DFT results

compound & space group & case & functional & remark & result & expt. \\
\hline
tetragonal ScPTe & P4/nmm & keeping the ScAsTe lattice & DFT-r2SCAN & - & density of states within about 0.2 eV of the Fermi level 0.374 states/eV per atom & - \\
tetragonal AlAs$_2$GaN$_4$ & I$\bar{4}$ & - & revTPSS & - & density of states within about 0.2 eV of the Fermi level 0.247 states/eV per atom & - \\
trigonal YFe$_2$C$_6$ & P$\bar{3}$1m & - & DFT (LDA) & - & calculated band gap 0.00 eV & - \\
rhombohedral cadmium metastannate (CdSnO$_3$) & R$\bar{3}$c & - & DFT-HSE06 & - & onset of strong absorption (10 per μm) 3.903 eV; reflectance at 589 nm 11.77 %; refractive index at 589 nm 2.044; extinction coefficient at 589 nm 0.000; refractive index at 193 nm 2.196; extinction coefficient at 193 nm 0.441 & - \\
monoclinic GeIBr$_2$ & C2/m & - & DD-r2SCANH & - & calculated smallest direct gap 4.606 eV & - \\
tetragonal Hf$_2$FeAl & P4/mmm & - & PET-OMat-S (machine-learned potential) & - & elastic constant C44 48.11 GPa; Poisson's ratio (Hill average) 0.363; longitudinal speed of sound in a polycrystal 4.136 km/s; transverse speed of sound in a polycrystal 1.919 km/s; elastic Debye temperature 248.7 K & - \\
cubic Sr$_2$FeZnO$_6$ & Fm$\bar{3}$m & at a pressure of 6 GPa & WC & - & density of states within about 0.2 eV of the Fermi level 0.423 states/eV per atom; spin polarisation near the Fermi level -82.20 %; largest spin moment on one atom 2.324 μB & - \\
triclinic vanadium(V) oxide (V$_2$O$_5$) & P$\bar{1}$ & - & HSE06+D3(BJ) & - & electron effective mass 3.28 m_e & - \\
YMnCoGe2 & I-4m2 & - & DFT-PBEsol & - & magnetic moment 0.48 μB/atom & - \\
tetragonal RhNi$_2$Cu$_2$Al$_5$ & P4mm & biaxially strained by -1% in the (001) plane & DFT-PBEsol & - & volume 12.4 Å³/atom & - \\
Ti2HfMoSe8 & #8 & - & r2SCAN+rVV10 & - & density 6.155 g/cm³; mean distance to the nearest neighbour 2.570 Å; lattice constant a 26.30 Å; lattice constant b 3.476 Å; lattice constant c 6.076 Å; β of the conventional cell 103.3 ° & - \\
orthorhombic PbCuPt$_2$O$_6$ & Cmmm & keeping the PbPdPt$_2$O$_6$ lattice & DFT (LDA) & - & largest spin moment on one atom 0.000 μB & - \\
tetragonal Au$_5$Cu$_3$ & I4mm & - & DFT-HSE06 & without LO-TO splitting & highest zone-center phonon 187 cm-1 & - \\
monoclinic Zn$_3$Pt$_2$Ga$_4$ & C2/m & - & WC & doubtful: it includes the strain energy of another functional's geometry & formation energy -0.28 eV/atom & - \\
trigonal SnZrS$_3$Te & P3m1 & - & r2SCAN+rVV10 & - & density of states within about 0.2 eV of the Fermi level 0.243 states/eV per atom & - \\
rhombohedral perovskite LaCuO$_3$ & - & biaxially strained by +0.5% in the (0001) plane & DFT-r2SCAN & - & volume 11.5 Å³/atom & unstrained LaCuO3 (R-3c): volume 11.54 Å³/atom (diffraction) \\
orthorhombic BaFePdP$_2$ & F222 & - & DFT-PBEsol & - & magnetic moment 0.00 μB/atom & - \\
orthorhombic TiRhPtCu & Pmmm & - & DFT-r2SCAN & - & longest distance from Ti to its first shell of neighbours 2.799 Å & - \\
monoclinic nitrogen (N) & C2/c & at a pressure of 2 GPa & BEEF-vdW & doubtful & hole mass (harmonic mean over directions) 4.191 m_e & - \\
trigonal terbium sesquioxide (Tb$_2$O$_3$) & P$\bar{3}$m1 & biaxially strained by -1% in the (0001) plane & PBEsol+SOC & - & density of states within about 0.2 eV of the Fermi level 2.628 states/eV per atom; largest spin moment on one atom 5.751 μB; largest orbital moment on one atom, in size 1.638 μB & - \\
tetragonal La$_2$NiIn$_4$Ge$_2$ & I4/mmm & - & MACE-MPA-0 (machine-learned potential) & - & lowest optical phonon at the zone centre (negative if imaginary) 44.61 cm⁻¹ & - \\
tetragonal ZnSnBi$_2$ & P4/mmm & - & PET-OMat-S (machine-learned potential) & - & bulk modulus 46 GPa & - \\
trigonal BaCdCu$_2$P$_2$ & P$\bar{3}$m1 & - & SevenNet-0 (machine-learned potential) & - & formation energy -0.40 eV/atom & - \\
K2MnI6 & Fm-3m & - & DFT-r2SCAN & - & magnetic moment 0.35 μB/atom & - \\
trigonal Ta$_3$WTi$_2$C$_6$ & P$\bar{3}$m1 & +0.5% strain applied along the [11$\bar{2}$0] axis & vdW-DF3-opt1 & - & density of states within about 0.4 eV of the Fermi level 0.332 states/eV per atom; energy relative to the unstrained cell 0.403 meV/atom; uniaxial stress, positive in tension 2.393 GPa & - \\
tetragonal CoRu$_2$Cu & P4/mmm & - & DFT-PBEsol & - & density of states within about 0.2 eV of the Fermi level 1.217 states/eV per atom; mean Fermi velocity 3.278 10⁵ m/s; spin polarisation near the Fermi level -12.40 %; largest spin moment on one atom 0.627 μB; orbital moment of the most magnetic element 0.023 μB & - \\
orthorhombic Sn$_2$PbCdTe$_4$ & Cmmm & - & DFT-r2SCAN & - & volume 31.8 Å³/atom & - \\
rhombohedral TiTaV$_2$O$_6$ & R3 & - & DFT-PBEsol & doubtful & volume 10.3 Å³/atom & - \\
orthorhombic Pd$_4$Ag$_2$Au & Immm & - & DFT (LDA) & doubtful: it includes the strain energy of another functional's geometry & formation energy -0.02 eV/atom & - \\
C2H6Se6 & P21/c & - & r2SCAN+D3(BJ)+SOC & - & calculated band gap 0.57 eV & - \\
hexagonal TiMoS$_2$Te$_2$ & P$\bar{6}$m2 & - & PET-OMat-S (machine-learned potential) & doubtful: it includes the strain energy of another functional's geometry & formation energy -0.71 eV/atom & - \\
cubic BaSrAgBi & F$\bar{4}$3m & - & DFT-HSE06 & - & onset of strong absorption (10 per μm) 0.696 eV; reflectance at 589 nm 26.68 %; refractive index at 589 nm 2.548; extinction coefficient at 589 nm 1.145; refractive index at 193 nm 0.896; extinction coefficient at 193 nm 1.598 & - \\